PBE predicts that Cr$_{3}$GaO (No. 221) has a volume of 11.3 Å³ per atom. rSCAN predicts that zinc blende BeS (ε = +1.5% along [001], all other strain components zero) has a theoretical band gap of 3.55 eV. Experiment gives unstrained BeS (F-43m) a band gap of 5.5 eV. SevenNet-l3i5 (machine-learned potential) predicts that VC (Fm-3m) (on the lattice of TaC) has a longitudinal speed of sound in a polycrystal of 6.556 km/s, a transverse speed of sound in a polycrystal of 4.309 km/s and an elastic Debye temperature of 627.0 K. GFN1-xTB (tight binding) gives In$_{4}$NP$_{3}$ (No. 38) a volume of 24.3 Å³ per atom. PET-OMat-S (machine-learned potential) predicts that NiAs-type TiS (uniaxial strain ∥ [0001]: -1.6%) has a volume of 14.7 Å³ per atom. Measurements on unstrained TiS (P63/mmc) find a volume of 15.18 Å³/atom (diffraction). PBE predicts that Ni2In-type MnNiGe (-3% (0001) biaxial strain, out-of-plane dimension fixed) has a density of states within about 0.2 eV of the Fermi level of 0.590 states/eV per atom, a spin polarisation near the Fermi level of -5.04 %, a largest spin moment on one atom of 2.605 μB, an energy relative to the unstrained cell of 27.86 meV/atom and a mean in-plane stress, positive in tension of -13.11 GPa. PBEsol predicts that MgCdTe2 (P3m1) (+1.5% biaxial strain in the (0001) plane) (remark: doubtful) has a static dielectric constant of 9.7. HSE06@PBE gives ZrSn$_{4}$S$_{8}$Se$_{2}$ (No. 156) (+1.5% (0001) biaxial strain) a theoretical smallest direct gap of 1.986 eV. PBE predicts that RuNbO$_{4}$ (No. 65) has a lattice constant a of 6.696 Å, a lattice constant b of 6.735 Å, a lattice constant c of 3.048 Å, a density of 6.233 g/cm³, a mean distance to the nearest neighbour of 2.014 Å and a shortest distance from Nb to its first shell of neighbours of 2.006 Å. PBEsol predicts that Ca$_{2}$Mg$_{2}$HfScGe$_{4}$ (No. 38) (-0.8% (001) biaxial strain) has a density of states within about 0.2 eV of the Fermi level of 0.368 states/eV per atom, an energy relative to the unstrained cell of 1.443 meV/atom and a mean in-plane stress, positive in tension of -1.286 GPa. LDA gives Sr4GeBr4 (P-43m) a volume of 38.1 Å³ per atom. PBE+D3(BJ) gives ordered Cd$_{0.5}$Mg$_{0.5}$BrI (No. 25) (strained +1.2% in shear between [010] and [001]) an energy relative to the unstrained cell of 0.115 meV/atom and a shear stress of 0.084 GPa. GFN1-xTB (tight binding) gives Co2Ni2GeSi3 (Pm) a volume of 12.9 Å³ per atom. PET-OMAD-S (machine-learned potential) gives CdZnC4N4S4 (I-4) (+2.4% uniaxial strain along [001]) a volume of 20.6 Å³ per atom. PBE+D3 predicts that Mg$_{3}$S$_{2}$Se (No. 164) (+2% (11$\bar{2}$0) biaxial strain) has a theoretical band gap of 1.83 eV. PBEsol gives TiNbMoSi$_{6}$ (No. 3) (+2.4% (001) biaxial strain) a density of states within about 0.2 eV of the Fermi level of 0.339 states/eV per atom, an energy relative to the unstrained cell of 21.23 meV/atom and a mean in-plane stress, positive in tension of 10.00 GPa. r²SCAN predicts that CsHgBr3 (Pm-3m) has a volume of 35.3 Å³ per atom. When it is measured, the volume is 38.42 Å³/atom (diffraction). MACE-MPA-0 (machine-learned potential) predicts that ordered ZnIn$_{0.5}$Al$_{1.5}$O$_{4}$ (No. 166) has a formation energy of -2.45 eV per atom. PET-OMat-S (machine-learned potential) gives ordered Ga$_{0.25}$Al$_{0.75}$Sb$_{0.5}$As$_{0.5}$ (No. 6) (uniaxial strain ∥ [010]: -1%) an energy relative to the unstrained cell of 0.737 meV/atom and a uniaxial stress, positive in tension of -0.877 GPa. GW (G0W0 from PBE) gives h-BN (P63/mmc) (+0.75% biaxial strain in the (0001) plane) a theoretical band gap of 5.00 eV. Experiment gives unstrained BN (h-BN, P63/mmc) a band gap of 6.1 eV. revTPSS predicts that Ti$_{4}$CN (No. 119) (uniaxial strain ∥ [100]: +2%) has a density of states within about 0.2 eV of the Fermi level of 0.533 states/eV per atom. PBE gives TiWO5 (I4mm) (remark: doubtful) an electron effective mass of 0.39 electron masses. SevenNet-l3i5 (machine-learned potential) gives Y$_{2}$ScAlO$_{6}$ (No. 123) a lowest optical phonon at the zone centre (negative if imaginary) of -221.3 cm⁻¹. MACE-MPA-0 (machine-learned potential) gives Co$_{3}$Ni$_{5}$B$_{4}$ (No. 38) (at p = 6 GPa) a volume of 8.6 Å³ per atom. rev-vdW-DF2 gives ordered Sn$_{0.5}$Ge$_{0.5}$Se (No. 36) a formation energy of -0.34 eV per atom. Stillinger-Weber (force field) predicts that Cd2Zn2SeSTe2 (P3m1) has a lowest optical phonon at the zone centre (negative if imaginary) of 45.22 cm⁻¹. rev-vdW-DF2 gives MoTaTe$_{4}$ (No. 187) (-2% (0001) biaxial strain) a lattice constant a of 3.534 Å, a lattice constant c of 14.07 Å, a density of 8.595 g/cm³, a mean distance to the nearest neighbour of 2.756 Å, a shortest distance from Te to its first shell of neighbours of 2.731 Å and a longest distance from Te to its first shell of neighbours of 2.781 Å. PBEsol predicts that ZrAl$_{2}$ (No. 227) has a lowest optical phonon at the zone centre (negative if imaginary) of 160.4 cm⁻¹. r²SCAN gives CrNiAs (P-62m) a density of states within about 0.2 eV of the Fermi level of 0.255 states/eV per atom, a spin polarisation near the Fermi level of 4.68 % and a largest spin moment on one atom of 3.333 μB. Measurements on it find an ordered moment of 1.25 μB (powder, for Cr, neutron diffraction). PBEsol predicts that Na3AgO3 (P42/mnm) (remark: doubtful) has an electron effective mass of 2.53 electron masses. PBE gives LuTaO4 (P-4m2) (remark: doubtful) an electron effective mass of 0.71 electron masses. PBE predicts that L10 CoPt (No. 123) (FM spin arrangement) has a density of states within about 0.4 eV of the Fermi level of 1.194 states/eV per atom, a spin polarisation near the Fermi level of -60.51 % and a largest spin moment on one atom of 1.905 μB. In experiments on CoPt (P4/mmm), the ordered moment is 1.7 μB (for Co, on a powder).